MgZnO2 (space group R-3m), +0.5% uniaxial strain along [11-20] by rigid-ion Morse (force field) → elastic strain energy 0.194 meV atom⁻¹, uniaxial normal stress (compression negative) 1.314 GPa
NaCl-type TbAs, -0.5% uniaxial strain along [110] by DFT-PBEsol → average volume per atom 23.8 Å3/atom; vs experiment: unstrained TbAs (Fm-3m): volume 24.69 Å³/atom (diffraction)
YAlO3 (space group R32), -3% uniaxial strain along [0001], other dimensions held by DFT-PBEsol (remark: doubtful) → directional harmonic mean hole mass ⟨1/mh*⟩⁻¹ 1.683 m_e
MoSeTe, 2D form, +2.4% biaxial strain in its plane by DFT-PBEsol → elastic strain energy 13.84 meV atom⁻¹, average in-plane stress (tensile positive) 2.753 N/m
CdZnSi2O6 (space group R3) by DFT-PBE (remark: doubtful: it includes the strain energy of another functional's geometry) → formation energy from the elements -2.03 eV per atom
Sr2ZrRuO6 (space group P4/mmm) by MACE-MPA-0 (machine-learned potential) → softest optical mode frequency at q = 0 (negative if unstable) -79.22 cm-1
hexagonal La2O3, +1% uniaxial strain along [0001] by DFT-PBE → unit-cell parameter a 3.928 Å, unit-cell parameter c 6.244 Å, theoretical density 6.484 g/cc, ⟨dNN⟩ 2.441 Å, shortest O–neighbor distance in the first coordination shell 2.365 Å, maximum first-shell bond length around oxygen 2.746 Å; vs experiment: unstrained La2O3 (P-3m1): a = 3.935, c = 6.128 Å, density 6.51 g/cm³ (approximate)
SnGe2 (space group P3m1) by GFN1-xTB (tight binding) → average volume per atom 26.9 Å3/atom
Zn8S7Se (space group P3m1) by MACE-MPA-0 (machine-learned potential) → average volume per atom 20.6 Å3/atom
SnGe4Te5 (space group Cm), -1.2% biaxial strain in the (001) plane by DFT-PBE → calculated bandgap 0.34 eV
Li2Ag3In3 (space group Cm), +1.5% biaxial strain in the (001) plane by PET-OMAD-S (machine-learned potential) → elastic strain energy 2.696 meV atom⁻¹, mean biaxial stress (tension positive) 1.560 GPa
Al3GaS6 (space group R3), +0.75% uniaxial strain along [0001] by DFT-PBE → strain averaged over the two transverse directions -0.158 %